At the optB86b-vdW level, zircon lutetium vanadate (remark: without LO-TO splitting) shows a highest optical phonon frequency at Γ of 900 cm^-1. Measurements on it find a highest zone-centre phonon of 899 cm⁻¹ (Raman).
According to PET-OMat, harmonic, on a structure that the potential relaxed and DFT didn't, β-Mo<sub>2</sub>Bi<sub>2</sub>O<sub>9</sub> (remark: without LO-TO splitting) has a highest optical phonon frequency at Γ of 863 cm^-1.
At the revTPSS level, ZnSe (zinc monoselenide) (remark: without LO-TO splitting) shows a highest optical phonon frequency at Γ of 199 cm^-1. In the lab, it shows a highest zone-centre phonon of 205 cm⁻¹ (zinc blende, powder, 300 K, Raman scattering).
At the SCAN level, 2H-stannic sulfide (remark: without LO-TO splitting) shows a highest optical phonon frequency at Γ of 343 cm^-1. When it is measured, the highest zone-centre phonon is 339 cm⁻¹ (single crystal, room-temperature far-infrared reflectivity).